* ordered Sn₀.₂₅Ge₀.₇₅Se₀.₇₅Te₀.₂₅ [Pm]: MVS theoretical bandgap energy 0.99 eV
* PbCd₂ZnSe₄ [Pm]: PBEsol+D3(BJ) (remark: doubtful: it includes the strain energy of another functional's geometry) formation energy -0.37 eV atom⁻¹
* ordered ZnSi₀.₅Ge₀.₅Se₃ [R3]: TASK harmonic average of the effective mass of holes over crystal directions 0.371 m_0
* ordered RbAuSe₀.₅Te₀.₅ [Amm2]: vdW-DF3-opt1 volume per atom 33.9 Å³ per atom
* Ga2NSb [Pmc21], -1.2% uniaxial strain along [100]: PET-OMat-S (machine-learned potential) lowest optical phonon frequency at Γ (imaginary shown as negative) 54.05 cm^-1
* Ti₅Mo₃ [Pmm2]: OFR2 density of states within about 0.2 eV of the Fermi energy 1.464 states/eV per atom
* CaMg₃Sb₂N₆ [P1]: HLE17 average electron effective mass 0.31 m_0
* Ag₃AuSe₂ [R3̄c]: DFT-PBEsol formation energy 0.01 eV atom⁻¹; vs measured: Ag3AuSe2 (I4132): formation enthalpy = -77.17 kJ/mol, or -0.1333 eV/atom (powder, 298.15 K, EMF of solid-state galvanic cells)
* Ti6O [P-31m], +3.6% uniaxial strain along [0001]: r2SCAN+rVV10 theoretical bandgap energy 0.00 eV
* ordered Mg₀.₂Cd₀.₈Te [I4̄m2]: sX-LDA theoretical bandgap energy 1.43 eV
* Ca4O4BrCl3 [Cm]: r2SCAN+D4 (remark: doubtful: it includes the strain energy of another functional's geometry) alloy formation enthalpy from the C2/m parent compounds CaOCl and CaOBr 0.866 meV per atom
* IrSb [P6₃/mmc], +2.4% [11̄00] uniaxial strain: DFT-r2SCAN (remark: without LO-TO splitting) maximum zone-center phonon frequency (no LO-TO splitting) 182 cm^-1
* Ti₃MoIr₂ [Cmmm], biaxial ε∥ = -0.5%, (001) plane: DFT-PBEsol density of states within about 0.2 eV of the Fermi energy 0.444 states/eV per atom, E_strained − E_unstrained 0.814 meV per atom, average in-plane stress (tensile positive) -1.624 GPa
* AgHg₂GaSe₃S [Cm]: DFT-r2SCAN unit cell dimension a 8.527 Å, b lattice parameter 8.524 Å, lattice constant c 7.136 Å, calculated density 6.708 g/cm^3, mean nearest-neighbor separation 2.446 Å, conventional unit cell angle β 126.0 °
* ScRhNiCu [F4̄3m]: PET-OMat-S (machine-learned potential) (remark: without LO-TO splitting) maximum zone-center phonon frequency (no LO-TO splitting) 224 cm^-1
* ordered AlSCl₀.₅Br₀.₅ [Cm]: r2SCAN+D3(BJ) theoretical bandgap energy 3.83 eV
* Fr2Tl2I3Br [Pm], +2% uniaxial strain along [001]: DFT-HSE06 theoretical bandgap energy 3.78 eV
* BaZnTe2O7 [Ama2], -3% biaxial strain in the (001) plane: DFT-HSE06 theoretical direct band gap 3.878 eV, E_strained − E_unstrained 17.02 meV per atom, average in-plane stress (tensile positive) -6.643 GPa
* ScGa4N5 [I-4m2]: DFT-r2SCAN harmonic average of the effective mass of holes over crystal directions 0.737 m_0
* InB4N5 [Imm2], at 3 GPa: DFT-r2SCAN lowest optical phonon frequency at Γ (imaginary shown as negative) 161.5 cm^-1, isotropic average of the lattice thermal conductivity tensor at room temperature 63.33 W m-1 K-1, isotropic average of the lattice thermal conductivity tensor at room temperature in the absence of isotopic disorder 67.03 W m-1 K-1
* Sc₅InN₆ [P3̄m1]: DFT-PBEsol Hill shear modulus 143.1 GPa, modulus of elasticity (Hill average) 349.2 GPa, second-order elastic constant C11 418.9 GPa, second-order elastic constant C12 108.4 GPa, second-order elastic constant C13 101.2 GPa
* zinc silicon nitride [R3̄m]: PBEsol on HSE06 bands+SOC (remark: doubtful) 300 K electron mobility averaged over x, y and z 136.4 cm²/Vs, in-plane (basal) electron mobility at room temperature 132.9 cm²/Vs, electron mobility along the c axis at room temperature 143.4 cm²/Vs, electron mobility μe in the loading direction at room temperature 132.9 cm²/Vs, average μe perpendicular to the stress direction at room temperature 138.2 cm²/Vs
* LiMoOsAl [F-43m], -2.4% biaxial strain in the (001) plane: DFT-HSE06 density of states within about 0.2 eV of the Fermi energy 0.052 states/eV per atom, E_strained − E_unstrained 14.35 meV per atom, average in-plane stress (tensile positive) -7.094 GPa
* ordered V₂Si₀.₂₅Ge₀.₇₅ [P422], lattice parameters set to Mo₈SiGe₃ values: DFT-HSE06 (remark: without LO-TO splitting) maximum zone-center phonon frequency (no LO-TO splitting) 390 cm^-1
* Hf₂TaC₃ [P3̄m1]: DFT (LDA) density of states within about 0.2 eV of the Fermi energy 0.234 states/eV per atom
* Rh₃Si₂ [C2/m]: DFT-PBEsol volume per atom 13.7 Å³ per atom
* isoferroplatinum (FePt₃), -1.5% [110] uniaxial strain: r2SCAN+SOC (remark: not the ground state) magnetic moment 1.15 Bohr magnetons per atom; vs measured: unstrained FePt3 (disordered fcc, Fm-3m): saturation moment per atom = 1 μB (disordered by cold working, low temperature)
* 2H-SnS2 [P-3m1], +2.4% shear strain between [0001] and [11-20]: SCAN+rVV10 E_strained − E_unstrained 0.376 meV per atom, stress in shear 0.181 GPa
* Sr₂CaMg₆Sb₆ [P3̄1m]: DFT-PBEsol formation energy -0.74 eV atom⁻¹
* Mn₃Pd₂ [P4/mmm]: DFT-r2SCAN (remark: not the ground state; doubtful: it relaxed to a cell whose proportions differ from the given one's by over 8%) volume per atom 15.2 Å³ per atom
* TiGe [Pnma]: DFT (LDA) density of states within about 0.2 eV of the Fermi energy 0.331 states/eV per atom
* Ag₂HfZn₃ [P4/mmm]: MS1 volume per atom 16.0 Å³ per atom